Cu2Fe5(PO4)6 (P-1): calculated and measured properties

Volume. In the lab it is 10.98 Å³/atom (diffraction). Calculations give 11.05 Å³/atom with r2SCAN+U.